Computed values

r2SCAN meta-GGA gives Pd₃AgCu₂ (#164) (+3.6% shear deformation between [11-20] and [0001]) a lowest optical phonon frequency at Γ (imaginary shown as negative) of 43.43 cm⁻¹.
rVV10 gives Fe₂Ga₂S₅ (#164) (remark: not the ground state) an average volume per atom of 19 Å³ per atom.
HSE06 hybrid DFT predicts that Nb₅Pt (#65) has an average volume per atom of 17 Å³ per atom.
PET-OMat-S (machine-learned potential) predicts that Ga₂AlP₂As (#164) has a C44 of 39.91 GPa, a VRH Poisson's ratio of 0.300, a longitudinal wave velocity of the polycrystalline aggregate of 5.250 km s⁻¹, a transverse acoustic velocity vT in polycrystalline form of 2.807 km s⁻¹ and a Debye characteristic temperature from elastic data of 358.2 K.
r2SCAN meta-GGA predicts that AlB₂N₃ (#119) (at 6 GPa) has an average volume per atom of 7 Å³ per atom.
DD-RSH-CAM gives Ba₂SiGeO₆ (#4) a theoretical electronic band gap of 8.0 eV.
HSE06 hybrid DFT gives Zr₂PdH₂ (#139) a theoretical electronic band gap of 0.0 eV.
r2SCAN meta-GGA predicts that NiSiO3 (R-3) has a lowest optical phonon frequency at Γ (imaginary shown as negative) of 205.3 cm⁻¹.
PET-OMat-S+D3(BJ) (machine-learned potential) predicts that Ag₂CO₃ (silver carbonate) (#11) has an average volume per atom of 13 Å³ per atom. As measured, it has a volume of 12.57 Å³/atom (diffraction).
TPSSh gives K2TeBr4I2 (I4/m) (+1.5% biaxial strain in the (001) plane) a theoretical electronic band gap of 2.4 eV.
DFT (PBEsol) gives TiAg₂ (#139) a lowest optical phonon frequency at Γ (imaginary shown as negative) of 155.6 cm⁻¹.
r2SCAN meta-GGA predicts that Nb₂MoAu₂ (#139) has an intrinsic resistivity at 300 K of 35 μΩ-cm.
r2SCAN+D3(BJ)-ATM gives Mo₂SSe₂Te (#160) (ε_biax = -2.4% in the (0001) plane) an E_strained − E_unstrained of 17.27 meV atom⁻¹ and a ⟨σ∥⟩ (tension positive) of -5.661 GPa.
r2SCAN meta-GGA predicts that KSnH (#11) has an average volume per atom of 28 Å³ per atom.
HSE12s gives Hf₂ZnN (#194) an average DOS within approximately ±0.2 eV of the Fermi level of 0.293 states/eV per atom.
r2SCAN meta-GGA predicts that MgYZn₂ (#225) has an E_form of -0.4 eV/atom.
DFT (PBEsol) gives Hf₂Zr₂GeSi (#5) an average volume per atom of 19 Å³ per atom.
DFT (PBEsol) gives Ga₂Se₂Te (#109) (+1% [001] uniaxial strain) (remark: without LO-TO splitting) a maximum zone-center phonon frequency (no LO-TO splitting) of 282 cm⁻¹.
DD-r2SCANH gives CdZnSeTe (I212121) a theoretical electronic band gap of 1.8 eV.
r2SCAN meta-GGA predicts that CaWO₄ (calcium tungstate) (#88) has a bulk modulus K of 85 GPa. Measurements on it find a bulk modulus of 77.28 GPa (tetragonal, 295 K, Hill average of measured adiabatic single-crystal elastic constants).
r2SCAN+SOC predicts that Ca₃YAl₈ (#156) has an E_form of -0.4 eV/atom.
rVV10 gives GeMoTe₃ (#148) a lowest optical phonon frequency at Γ (imaginary shown as negative) of 29.59 cm⁻¹.
HISS gives AuPbCl₃ (#6) (at the lattice parameters of AgPbCl₃) a theoretical electronic band gap of 4.7 eV.
r2SCAN+D3(BJ)-ATM predicts that ZnTe (F-43m) (remark: without LO-TO splitting) has a maximum zone-center phonon frequency (no LO-TO splitting) of 180 cm⁻¹. Experiment gives it a highest zone-centre phonon of 177 cm⁻¹ (zinc blende, single crystal, 300 K, off-resonance Raman).